Simulation summary

formula, symmetry, lab value, theory, E_f [eV per atom]
Co4PtGa5, R-3m, -, DFT-r2SCAN, -0.2
Bi25FeO39, P1, "Bi25FeO39 (I23): formation enthalpy -7701 kJ/mol (298.15 K, solution calorimetry)", r²SCAN+U, -1.4